First-principles data

Task: estimate the MACE-MPA-0 (machine-learned potential) result for Ga2AlInAs3Sb [Pmm2].
Answer: mean atomic volume 26 Å3/atom

As measured, Li2MnF6 (P-3m1) has a volume of 10.44 Å³/atom (diffraction).
Task: estimate the PBE result for lithium hexafluoromanganate(IV) [P-31c] (FM).
Answer: mean atomic volume 11 Å3/atom

Experiment gives CdTe (F-43m) a volume of 34.01 Å³/atom (diffraction).
Task: estimate the bond-order (force field) result for cinnabar-phase cadmium telluride.
Answer: mean atomic volume 30 Å3/atom

Q: What does PBE give for the tungsten aluminum nitride W2AlN3 [Immm] (under 16 GPa)?
A: The mean atomic volume is 9 Å3/atom.

Experiment gives unstrained RuAl (Pm-3m) a volume of 13.39 Å³/atom (diffraction).
Task: estimate the r2SCAN result for CsCl-type ruthenium aluminide (-2.4% biaxial strain parallel to (001)).
Answer: mean atomic volume 13 Å3/atom

Q: What does rigid-ion Morse (force field) give for ordered Mg0.5Zn0.5O [Cm]?
A: The mean atomic volume is 12 Å3/atom.

Task: estimate the r2SCAN result for hafnium diselenide [P2_1/c] (+1% biaxial strain parallel to (100)).
Answer: mean atomic volume 24 Å3/atom

Task: estimate the MACE-MPA-0 (machine-learned potential) result for the lutetium yttrium oxide Lu4Y2O9 [R3].
Answer: mean atomic volume 13 Å3/atom

Q: What does PBE give for the Ta-Ni-Al compound TaNi6Al [P6_3/mmc]?
A: The mean atomic volume is 12 Å3/atom.

Task: estimate the SevenNet-l3i5 (machine-learned potential) result for the lead titanium zirconium oxide Pb2TiZrO6 [P4/mmm].
Answer: mean atomic volume 14 Å3/atom

Task: estimate the PET-OMat-S (machine-learned potential) result for the Fe-W-Sn compound FeWSn2 [P2_1] (+1.6% biaxial strain parallel to (010)).
Answer: mean atomic volume 19 Å3/atom

Experimentally, unstrained SiC (R3m) has a volume of 10.33 Å³/atom (diffraction).
Q: What does GFN1-xTB (tight binding) give for 4H-SiC [P63mc] (+1.6% biaxial strain in the (11-20) plane)?
A: The mean atomic volume is 12 Å3/atom.